According to r²SCAN+SOC, HfMoSi2C4 (space group P3m1) (-1% biaxial strain in the (0001) plane) has a volume of 12.1 Å³/atom. According to PBEsol, Hf₂Ni₂AlSb (space group No. 122) has a volume of 17.6 Å³/atom. At the HSE06 level, Mo₂RhNi (space group No. 47) shows a volume of 13.5 Å³/atom. According to r2SCAN, Nb₃Mo₃AgAl (space group No. 146) has a volume of 16.5 Å³/atom. According to LDA, K₂MnCl₄Br₂ (space group No. 139) has a volume of 24.0 Å³/atom. At the r²SCAN+D3(BJ)-ATM level, Ca2PtGaO6 (space group R-3) shows a volume of 11.2 Å³/atom. At the PET-OMat-S (machine-learned potential) level, KBaHf2O6 (space group Fm-3m) shows a volume of 14.7 Å³/atom. At the r²SCAN-L level, SrSnO₃ (space group No. 167) shows a volume of 13.4 Å³/atom. When SrSnO3 (Pnma) is measured, the volume is 13.13 Å³/atom (diffraction). At the PBE0-1/3 level, Mg₂NiO₃ (space group No. 71) (uniaxial strain ε = -1% along [100]) shows a volume of 9.1 Å³/atom. According to r2SCAN, wurtzite BeSe (space group P63mc) has a volume of 17.3 Å³/atom. At the vdW-DF-C09 level, RbHgScF₆ (space group No. 149) shows a volume of 18.6 Å³/atom. According to MS1, RuCo₂Al₃ (space group No. 123) has a volume of 12.0 Å³/atom.